Calculated properties

Formula; Symmetry; Case; experiment; Method; Remark; Result
SiC; P63mc; +1.6% biaxial strain in the (0001) plane; unstrained SiC (R3m): volume = 10.35 Å³/atom (diffraction); PET-OMAD-S (machine-learned potential); -; atomic volume 10.6 A^3/atom
MoWN2; P-3m1; -1.2% uniaxial strain along [0001]; -; PET-OMAD-S (machine-learned potential); -; "elastic strain energy 2.281 meV/atom; σ (uniaxial, tension positive) -6.146 GPa"
monoclinic TaLiO3; No. 15; -3% equibiaxial strain in (100); unstrained TaLiO3 (R3c): volume = 10.57 Å³/atom (293 K, diffraction); MACE-MPA-0 (machine-learned potential); -; atomic volume 12.0 A^3/atom
bronze-phase TiO2; -; -; "TiO2 (P42/mnm): Young's modulus = 285.1 GPa (Hill average of measured elastic constants); TiO2 (tetragonal): shear modulus = 113 GPa (polycrystal, 293 K)"; GFN1-xTB (tight binding); -; "G_H 66.52 GPa; polycrystalline Young's modulus (Hill) 172.6 GPa"
InGaAl3Sb5; Imm2; -; -; LAK; -; calculated minimum direct band gap 1.181 eV
monoclinic FePd2AgO4; No. 12; -; -; DFT (PBEsol); -; atomic volume 12.4 A^3/atom
La5Pb3Br; P63/mcm; -; -; PET-OMat-S (machine-learned potential); -; "G_H 25.49 GPa; polycrystalline Young's modulus (Hill) 64.74 GPa; elastic constant C11 96.55 GPa; elastic constant C12 35.22 GPa; elastic constant C13 30.69 GPa; elastic constant C33 54.22 GPa"
trigonal PtS2; No. 164; uniaxial [11-20] strain of -1.5%; unstrained PtS2 (P-3m1): volume = 18.26 Å³/atom (diffraction); MACE-MPA-0+D3(BJ) (machine-learned potential); doubtful: it relaxed to a cell whose proportions differ from the given one's by over 8%; atomic volume 18.3 A^3/atom